First-principles data

At the MACE-MPA-0 (machine-learned potential) level, Sn2Pb2HgSe5 in Cm (remark: doubtful: the cells may differ in a second way, such as a distortion that only some of them made, so their differences needn't come from the stated change) shows a volume of 28.2 Å³/atom.

At the r2SCAN meta-GGA level, CaZnSn in Pnma shows a volume of 23.7 Å³/atom. Measurements on CaZnSn (P63mc) find a volume of 23.86 Å³/atom (diffraction).